Calculated properties

| Crystal | Space group | experimental value | Theory | Cell volume per atom [Å3/atom] |
|---|---|---|---|---|
| monoclinic Sr4RhBr3 | P2/c | - | r2SCAN+rVV10 | 33.1 |
| tetragonal MnCo5Ga4 | P4/mmm | - | r²SCAN | 11.7 |
| La2RhIr3Si4 | P-4m2 | - | r²SCAN | 17.6 |
| tetragonal Nb4MoSn2Si | I4/mcm | - | r²SCAN | 17.7 |
| orthorhombic Ti2PtN | Cmcm | - | r²SCAN | 12.6 |
| triclinic FeC6O3SCl2 | P-1 | volume = 17.24 Å³/atom (150 K, diffraction) | r2SCAN+rVV10 | 16.6 |
| hexagonal PrRu3B2 | P6/mmm | volume = 13.32 Å³/atom (diffraction) | r²SCAN | 13.5 |
| monoclinic Ag6F5 | C2/m | - | r²SCAN | 14.4 |
| La3Ni2Rh7 | R-3m | - | r²SCAN | 17.4 |
| tetragonal Na2GaAlS4 | I-4 | - | r²SCAN | 22.6 |
| Cs2SnTeSe2 | C2/m | - | r2SCAN+rVV10 | 42.6 |
| orthorhombic Sr3Ir3Ga8 | Immm | - | r²SCAN | 19.8 |